- ZrO2 [P42/nmc]: HSE06 hybrid DFT calculated lowest direct band-gap energy E<sub>dir</sub> 5.796 eV [observed: ZrO2 (tetragonal, P42/nmc): smallest direct gap 5.87 eV (film, nanostructure, 5 nm layers in Al2O3 nanolaminate, Al2O3 absorption subtracted, optical transmission and reflection)]
- wurtzite CdSe [P63mc], (11-20) surface, 6.4 Å film: PBE0@PBE calculated lowest direct band-gap energy E<sub>dir</sub> 3.288 eV [observed: bulk CdSe (wurtzite, P63mc): band gap 1.73 eV]
- Sc<sub>3</sub>Ga<sub>2</sub>N<sub>5</sub>(100) surface [C2/m], film thickness 13.5 Å: r2SCAN meta-GGA calculated lowest direct band-gap energy E<sub>dir</sub> 1.167 eV
- Ga<sub>5</sub>PAs<sub>4</sub>(11-20) surface [R3m], film thickness 4.0 Å: DFT (PBEsol) calculated lowest direct band-gap energy E<sub>dir</sub> 1.760 eV [observed: GaP0.2As0.8 (alloy, F-43m): band gap 1.67 eV (polycrystal, 1e+17 carriers per cm³, 300 K, direct, electroreflectance)]
- h-MgO(11-20) surface, film thickness 8.7 Å: HSE06@PBE calculated lowest direct band-gap energy E<sub>dir</sub> 4.613 eV [observed: bulk MgO (rocksalt, Fm-3m): band gap 7.5 eV (direct)]
- γ-GaSe [R3m]: LDA (VWN) calculated lowest direct band-gap energy E<sub>dir</sub> 0.562 eV [observed: band gap 2.01 eV (295 K, photoluminescence peak)]
- alpha-GeS, 2D form, 4-layer: HSE06@PBE calculated lowest direct band-gap energy E<sub>dir</sub> 1.960 eV [observed: bulk GeS (Pnma): smallest direct gap 1.6 eV (single crystal, room-temperature absorption)]
- SiGe(010) surface [Imm2], H-capped slab of thickness 19.4 Å: DFT (PBEsol) calculated lowest direct band-gap energy E<sub>dir</sub> 0.417 eV